At the r2SCAN level, LiNaS2Zn [P3m1] shows a κ_l,avg (300 K) of 3.336 W/m-K, a 300 K lattice thermal conductivity (LTC) transverse to the c axis of 4.077 W/m-K, a c-axis lattice thermal conductivity at 300 K of 1.854 W/m-K and a Tr(κ_L)/3 at 300 K with zero isotopic mass variance of 3.384 W/m-K. At the PET-MAD-S 1.6 (machine-learned potential) level, orthorhombic LaO4Ta shows an atomic volume of 13.6 Å3/atom. In experiments on it, the volume is 13.72 Å³/atom (diffraction). At the HSE06 level, AgGaSe4Zn2 [I-42m] (+2.4% uniaxial deformation along [110], cell otherwise fixed) shows a calculated minimum direct band gap of 1.682 eV, an elastic strain energy of 4.113 meV per atom and a tension-positive uniaxial stress of 2.235 GPa. According to LDA, Au2CrPd [P4/mmm] has a mean density of states in a window of roughly ±0.4 eV centred on E_F of 0.660 states/eV per atom, a spin polarization near E_F of 80.39 % and a largest on-site spin moment of 3.681 μ_B. According to PBEsol, Ag2Al5 [C2/m] has a room-temperature resistivity of 7.4 uOhm cm. According to r2SCAN+D3(BJ), Ca2O7SrZr2 [I4/mmm] has an atomic volume of 14.2 Å3/atom. At the LDA level, CdMg2O6Zn3 [P3m1] shows a ΔH_f of -2.04 eV/atom. At the PBEsol level, Ruddlesden-Popper Sr2TiO4 [I4/mmm] shows a static ε_r of 63.2. Experimentally, Sr2TiO4 (I4/mmm) has a static permittivity of 39.41 (tetragonal Ruddlesden-Popper n=1, ceramic, Hakki-Coleman dielectric resonator). At the LDA level, Al3IrPt2 [Cmmm] (constrained to the IrCu2Al3 lattice) shows a calculated bandgap energy of 0.00 eV. At the WC level, HgSnCl6 [R-3] shows a calculated minimum direct band gap of 1.460 eV. According to PBEsol, Mg2SrZn2 [I4/mmm] (remark: without LO-TO splitting) has a highest Γ-point phonon frequency of 243 cm^-1. At the HSE06+BSE level, Ga4MgO8Zn [R3m] shows a RI at 589 nm (incl. excitons) of 1.969. When Zn0.5Mg0.5Ga2O4 (alloy, spinel, Fd-3m) is measured, the refractive index is 2.013 (single crystal, at 300 nm, ellipsometry).